How well do first-principles methods describe ZrReSi (P-62m)?

Lattice constant c
- lab: 3.457 Å
- calculated, DFT-PBEsol: 3.401 Å
- calculated, DFT (r2SCAN): 3.424 Å